BaNdCo2O6 [P4/mmm] / PBE / formation energy -1.90 eV/atom
cubic Sr3CTe [Pm-3m, no. 221] / r²SCAN+rVV10 / formation energy -0.54 eV/atom
Ti2Fe3Zn2 [P6/mmm] / PBE / formation energy -0.11 eV/atom
Heusler YbAu2In / PBE / formation energy -0.63 eV/atom
orthorhombic nickel manganite (NiMn2O4) [Imma, no. 74] / r²SCAN+U / formation energy -1.79 eV/atom
orthorhombic Sc3MnSi6 [Cmcm, no. 63] / PBE / formation energy -0.59 eV/atom
perovskite-type rubidium niobate [Amm2, no. 38] / r2SCAN / formation energy -2.70 eV/atom
monoclinic CuFeO(AsO4) [C2/c, no. 15] / r2SCAN / formation energy -1.26 eV/atom
tetragonal palladium diantimonide (PdSb2) [I4/mmm, no. 139] / r2SCAN / formation energy -0.14 eV/atom
Os2VAl [P4/mmm] / r2SCAN / formation energy -0.55 eV/atom
monoclinic mercury(II) sulfate (HgSO4) [C2/c, no. 15] / r²SCANh / formation energy -1.09 eV/atom; vs measured: HgSO4 (Pmn21): formation enthalpy -707.4 kJ/mol (powder, standard thermochemical table)
orthorhombic PdICl [Pca2_1, no. 29] / r²SCAN+rVV10 / formation energy -0.46 eV/atom
alpha-tin(II) selenide [Pnma, no. 62] / r²SCAN+rVV10 / formation energy -0.47 eV/atom; vs measured: formation enthalpy -83.27 kJ/mol, or -0.4315 eV/atom (298 K, Knudsen effusion mass spectrometry)
SrSnN2 [I-42d] / r2SCAN / formation energy -0.49 eV/atom
monoclinic K4Nb4V2O17 [Cm, no. 8] / r2SCAN / formation energy -2.67 eV/atom
RbFeSi2O6 [Fdd2] / PBE / formation energy -2.25 eV/atom